{"formula": "uranium silicide (USi3)", "sg": "Pm-3m", "xc": "optB86b-vdW", "lattice constant a [Å]": 4.023, "experiment": "a = 4.04 Å (AuCu3 type, given as U-U distance)"}
{"formula": "Heusler Pd2TiIn", "xc": "hybrid DFT (HSE06)", "lattice constant a [Å]": 6.412, "experiment": "a = 6.365 Å"}
{"formula": "CuSCN", "sg": "Pbca", "xc": "r2SCAN+D4", "lattice constant a [Å]": 6.531, "length of lattice vector b [Å]": 10.952, "c [Å]": 7.085, "experiment": "a = 6.662, b = 10.994, c = 7.224 Å (diffraction, on the paper's own axes)"}
{"formula": "Pd2HfGa", "sg": "Fm-3m", "xc": "revPBE", "lattice constant a [Å]": 6.468}
{"formula": "SbTeI", "sg": "C2/m", "xc": "AM05", "lattice constant a [Å]": 15.479, "length of lattice vector b [Å]": 4.229, "c [Å]": 9.839, "∠(a, c) [deg]": 133.12, "experiment": "a = 13.698, b = 4.229, c = 9.191 Å (monoclinic, single crystal, single-crystal XRD, on the paper's own axes)"}
{"formula": "Tl2BiP2S7", "sg": "C2/c", "xc": "vdW-DF-cx", "lattice constant a [Å]": 22.937, "length of lattice vector b [Å]": 6.659, "c [Å]": 18.333, "∠(a, c) [deg]": 121.26}
{"formula": "CsInTe2", "sg": "C2/c", "xc": "hybrid DFT (HSE06)", "lattice constant a [Å]": 12.588, "length of lattice vector b [Å]": 12.589, "c [Å]": 18.313, "∠(a, c) [deg]": 99.86}
{"formula": "gamma-LiAlO2", "xc": "optB88-vdW", "lattice constant a [Å]": 5.192, "c [Å]": 6.275, "experiment": "a = 5.169, c = 6.267 Å (γ)"}
{"formula": "L10 FePt", "xc": "r2SCANh", "lattice constant a [Å]": 2.736, "c [Å]": 3.726, "experiment": "a = 2.722, c = 3.7 Å"}
{"formula": "potassium hydride (KH)", "sg": "Fm-3m", "xc": "DFT (PBE)", "lattice constant a [Å]": 5.697, "experiment": "a = 5.71 Å (rock salt)"}
{"formula": "orthorhombic NiSi", "sg": "Pnma", "xc": "optB86b-vdW", "lattice constant a [Å]": 5.166, "length of lattice vector b [Å]": 3.353, "c [Å]": 5.586, "experiment": "a = 5.18, b = 3.34, c = 5.62 Å (diffraction, on the paper's own axes)"}
{"formula": "γ-Ni31Si12", "xc": "r2SCANh", "lattice constant a [Å]": 6.559, "c [Å]": 12.150, "experiment": "a = 6.671, c = 12.288 Å (hexagonal, X-ray diffraction)"}
{"formula": "chalcopyrite MnGeP2", "xc": "HSE06+D3", "remark": "D3 may have made this false", "lattice constant a [Å]": 5.570, "c [Å]": 10.436}
{"formula": "thorium silicide (Th3Si2)", "sg": "P4/mbm", "xc": "r2SCAN0", "lattice constant a [Å]": 7.887, "c [Å]": 4.139, "experiment": "a = 7.835, c = 4.154 Å (tetragonal)"}
{"formula": "cubic SiB6", "xc": "MS2", "lattice constant a [Å]": 4.111, "experiment": "a = 4.13 Å (diffraction)"}
{"formula": "LiN3", "sg": "C2/m", "xc": "hybrid DFT (HSE06)", "lattice constant a [Å]": 5.616, "length of lattice vector b [Å]": 3.343, "c [Å]": 4.913, "∠(a, c) [deg]": 106.91, "experiment": "a = 5.627, b = 3.319, c = 4.979 Å (on the paper's own axes)"}
{"formula": "pyrite-type NiS2", "sg": "Pa-3", "xc": "LAK", "lattice constant a [Å]": 5.840, "experiment": "a = 5.676 Å (135 K, diffraction)"}
{"formula": "Hf3Si2", "sg": "P4/mbm", "xc": "MS2", "lattice constant a [Å]": 6.965, "c [Å]": 3.625, "experiment": "a = 7 Å (U3Si2 type)"}
{"formula": "orthorhombic PrScO3", "xc": "revPBE+D3", "lattice constant a [Å]": 5.812, "length of lattice vector b [Å]": 8.051, "c [Å]": 5.612, "experiment": "a = 5.78, b = 8.024, c = 5.607 Å (orthorhombic perovskite, Pnma setting, powder X-ray diffraction, on the paper's own axes)"}
{"formula": "FeSiO3", "sg": "Pbca", "xc": "r2SCAN+D3", "remark": "D3 may have made this false", "lattice constant a [Å]": 5.223, "length of lattice vector b [Å]": 18.487, "c [Å]": 8.997, "experiment": "a = 5.236 Å (293 K, powder X-ray diffraction, on the paper's own axes)"}
{"formula": "delta-CsSnI3", "xc": "DFT (PBE)", "lattice constant a [Å]": 10.871, "length of lattice vector b [Å]": 4.819, "c [Å]": 18.066, "experiment": "a = 10.35, b = 4.763, c = 17.684 Å (300 K, diffraction, on the paper's own axes)"}
{"formula": "Ba2SmInTe5", "sg": "Cmc21", "xc": "r2SCANh", "lattice constant a [Å]": 4.588, "length of lattice vector b [Å]": 20.538, "c [Å]": 14.340, "experiment": "a = 4.535, b = 20.151, c = 14.086 Å (153 K, diffraction, on the paper's own axes)"}
{"formula": "olivine Cd2GeO4", "xc": "revPBE+D3", "lattice constant a [Å]": 11.247, "length of lattice vector b [Å]": 6.646, "c [Å]": 5.260, "experiment": "a = 11.12, b = 6.57, c = 5.19 Å (diffraction, on the paper's own axes)"}
{"formula": "LiAlSi2O6", "sg": "C2/c", "xc": "vdW-DF-cx", "lattice constant a [Å]": 9.531, "length of lattice vector b [Å]": 8.406, "c [Å]": 5.242, "∠(a, c) [deg]": 110.23, "experiment": "a = 9.465, b = 8.393, c = 5.219 Å (single crystal, single-crystal XRD at ambient pressure, on the paper's own axes)"}
{"formula": "tetradymite-type Sb2Te2Se", "sg": "R-3m", "xc": "DFT-LDA", "lattice constant a [Å]": 4.156, "c [Å]": 29.072, "experiment": "a = 4.188, c = 29.937 Å (tetradymite type)"}
{"formula": "tetragonal PbTiO3", "xc": "revPBE", "remark": "it relaxed far from the starting structure", "lattice constant a [Å]": 3.858, "c [Å]": 4.955, "experiment": "a = 3.902, c = 4.143 Å (tetragonal perovskite)"}
{"formula": "cubic Mg2Ge", "xc": "BLYP", "lattice constant a [Å]": 6.471, "experiment": "a = 6.392 Å (fluorite type (C1))"}
{"formula": "orthorhombic LaInO3", "sg": "Pnma", "xc": "optB86b-vdW", "lattice constant a [Å]": 5.974, "length of lattice vector b [Å]": 8.255, "c [Å]": 5.731, "experiment": "a = 5.92, b = 8.2, c = 5.71 Å (polycrystal, 95% dense, powder X-ray diffraction, on the paper's own axes)"}
{"formula": "barium silver germanide (Ba4Ag3Ge20)", "sg": "Pm-3n", "xc": "BEEF-vdW", "lattice constant a [Å]": 11.110, "experiment": "a = 10.84 Å (diffraction)"}
{"formula": "LaOBr", "sg": "P4/nmm", "xc": "DFT (r2SCAN)", "lattice constant a [Å]": 4.142, "c [Å]": 7.647, "experiment": "a = 4.14, c = 7.36 Å (PbFCl type)"}
{"formula": "alpha-Co", "sg": "P63/mmc", "xc": "revTPSS", "lattice constant a [Å]": 2.455, "c [Å]": 3.973, "experiment": "a = 2.5, c = 4.06 Å (hcp)"}
{"formula": "rutile (TiO2)", "xc": "MS2", "lattice constant a [Å]": 4.600, "c [Å]": 2.954, "experiment": "a = 4.593, c = 2.961 Å (rutile)"}